DFT-HSE06 run on Ag3AsSe4 (#31) finished: calculated minimum direct band gap = 0.98 eV
r2SCAN+rVV10 run on V5S8 (#12) finished: max. atomic moment = 1.74 μB, magnetisation μ0M = 0.00 T, energy change from FM to the most stable non-FM ordering = -6 meV per magnetic atom; vs experiment: ordered moment 1.5 μB (for V, neutron diffraction)